DFT results

With PET-OMat-S (machine-learned potential), we obtain for 3C-SiC (F-43m) (+1.5% biaxial strain in the (110) plane) a volume of 10.8 Å³/atom. In the lab, unstrained SiC (F-43m) shows a volume of 10.35 Å³/atom (diffraction).